Task: estimate the HSE06+D3 result for trigonal AlGeTe3 (P-31m, No. 162).
Answer: formation energy -0.30 eV per atom

Q: What does r²SCAN+rVV10 give for the (0 0 1) face of monoclinic CdSe2O5 (C2/c, No. 15)?
A: The surface energy is 0.39 J/m².

Task: estimate the r²SCAN+rVV10 result for GdThTe6 (Pm).
Answer: barrier to sliding 4.08 meV/Å²

Task: estimate the r2SCAN result for the (0 1 2) face of monoclinic ordered NiGe0.25Si0.75 (P21/m, No. 11) (remark: on (012), next to Si).
Answer: energy of H2S's fragments side by side in r2SCAN -1.86 eV

Q: What does r2SCAN give for tetragonal Pd2LaLi4 (P42/mnm, No. 136)?
A: The shear modulus is 10 GPa and the Young's modulus is 28 GPa.

Q: What does r²SCAN+U give for the (0 1 1) face of orthorhombic ordered Ba0.5Sr3.5MnTi3O12 (Amm2, No. 38) (on: cation) (remark: with the H2O split)?
A: The adsorption energy of H2O on a metal or metalloid ion is -1.25 eV and the adsorption energy of H2O on a metal or metalloid ion less that of NH3 is -0.18 eV.

Task: estimate the HSE06 result for tetragonal ordered Hg0.4Cd0.6Se0.2S0.8 (I-4m2, No. 119).
Answer: complexity factor of the holes in HSE06 1.2, hole mass in HSE06, in the lightest direction 0.75 mₑ, hole mass in HSE06, in the heaviest direction 6.91 mₑ, least vertical distance from the holes' band to the next, near its edge, in HSE06 0.07 eV, assured complexity factor of the holes in HSE06 1.2 and assured density-of-states mass of the holes in HSE06 1.18 mₑ

Q: What does the study of doping limits (r²SCAN, against HSE06's band edges) give for tetragonal GaMgAgTe3 (I-42d, No. 122)?
A: The p-type doping limit above the valence-band top is 0.35 eV, the n-type doping limit below the conduction-band bottom is 0.55 eV and the lower doping limit is 0.35 eV.

Task: estimate the HSE06 result for α-calcium pentafluoroaluminate (C2/c, No. 15).
Answer: calculated least direct gap 9.63 eV

Q: What does HSE06 give for monoclinic MoYN2 (P2/c, No. 13)?
A: The calculated least direct gap is 1.29 eV.

When Y2Mo3O12 (P-421m) is measured, the volume is 16.54 Å³/atom (293 K, diffraction).
Q: What does r²SCAN+U give for monoclinic Y2Mo3O12 (yttrium molybdate) (C2/c, No. 15)?
A: The volume is 13.4 Å³ per atom.

Task: estimate the r²SCAN+rVV10 result for YZrRu2 (P4/mmm).
Answer: bulk modulus 157 GPa